Calculated properties

Calculations on ordered Na₀.₅Li₀.₅V₂O₄ in No. 216 with DFT (PBE) yield a theoretical band gap of 0.00 eV. With HSE06@PBE, we obtain for 2H-carborundum (-1.5% uniaxial strain along [0001], other dimensions held) a theoretical smallest direct gap of 4.987 eV. When unstrained SiC (3C, F-43m) is measured, the smallest direct gap is 6.0 eV (298 K). With rigid-ion Morse (force field), we obtain for dicopper oxide in No. 224 a volume of 13.0 Å³ per atom. In experiments on Cu2O (Pn-3m), the volume is 12.97 Å³/atom (diffraction). With MACE-MPA-0 (machine-learned potential), we obtain for Al₄Cu₂NiPt in No. 47 (remark: doubtful: it relaxed to a cell whose proportions differ from the given one's by over 8%) a bulk modulus of 146 GPa.